Computed values

r2SCAN+D4 run on WOCl3 (space group Imm2) finished: volume = 23 Å³ per atom
r2SCAN run on Rb2Se2O5 (space group #1) finished: volume = 21 Å³ per atom
r2SCAN run on ThCr2Si2-type BaZn2P2 finished: volume = 21 Å³ per atom; vs measured: volume 21.37 Å³/atom (diffraction)
r2SCAN run on Li3IrH2 (space group #164) finished: volume = 9 Å³ per atom
rev-vdW-DF2 run on Sc2CBr2 (space group #166) finished: volume = 20 Å³ per atom
r2SCAN+rVV10 run on Sc4N2S3 (space group #12) finished: volume = 17 Å³ per atom
r2SCAN+rVV10 run on Cs3GeI3Br2 (space group #63) finished: volume = 46 Å³ per atom
LDA run on Mg2SnGeP4 (space group #82) finished: volume = 23 Å³ per atom
r2SCAN run on ZrRh3B (space group #221) finished: volume = 14 Å³ per atom
r2SCAN run on C15 ZrFe2 (space group #227) finished: volume = 15 Å³ per atom; vs measured: volume 14.83 Å³/atom (diffraction)
r2SCAN+D4 run on ThGeTe (space group I4/mmm) finished: volume = 27 Å³ per atom
r2SCAN run on RbInMo2O8 (space group #148) finished: volume = 17 Å³ per atom; vs measured: RbInMo2O8 (P-3m1): volume 18.62 Å³/atom (diffraction)
r2SCAN+rVV10 run on KLi3P (space group #164) finished: volume = 24 Å³ per atom
r2SCAN run on Th3IrC (space group Cmcm) finished: volume = 23 Å³ per atom
r2SCAN run on NaAsF6 (space group I4/m) finished: volume = 15 Å³ per atom
r2SCAN+rVV10 run on GeCl4 (space group I-43m) finished: volume = 33 Å³ per atom; vs measured: GeCl4 (P21/c): volume 29.76 Å³/atom (193 K, diffraction)
r2SCAN run on CaZn2P2 (space group #164) finished: volume = 19 Å³ per atom; vs measured: volume 19.31 Å³/atom (diffraction)
r2SCAN run on Tl8B2Se6BrCl (space group #156) finished: volume = 32 Å³ per atom
r2SCAN run on MgMnSeS (space group P4/nmm) finished: volume = 19 Å³ per atom
r2SCAN+rVV10 run on SrZnBr4 (space group #88) finished: volume = 30 Å³ per atom
r2SCAN+rVV10 run on SrPo (space group #225) finished: volume = 40 Å³ per atom; vs measured: volume 39.23 Å³/atom (diffraction)
r2SCAN+rVV10 run on GaI (space group #63) finished: volume = 31 Å³ per atom
r2SCAN+D4 run on LuTeCl (space group #59) finished: volume = 32 Å³ per atom
r2SCAN run on ZrBeSiAs (space group P4/nmm) finished: volume = 16 Å³ per atom
r2SCAN run on Mo2BH (space group Cmcm) finished: volume = 10 Å³ per atom
r2SCAN run on Ba2BeTiO5 (space group #44) finished: volume = 13 Å³ per atom
r2SCAN run on Ta2Nb (space group #164) finished: volume = 18 Å³ per atom
r2SCAN+rVV10 run on KWO2N (space group #15) finished: volume = 18 Å³ per atom
r2SCAN run on Ni3PdN (space group Pm-3m) finished: volume = 11 Å³ per atom
r2SCAN run on CaHgSn6 (space group #225) finished: volume = 27 Å³ per atom
PBEsol run on Ni3InC (space group #221) finished: volume = 11 Å³ per atom
rev-vdW-DF2 run on NbOI2 (space group #5) finished: volume = 27 Å³ per atom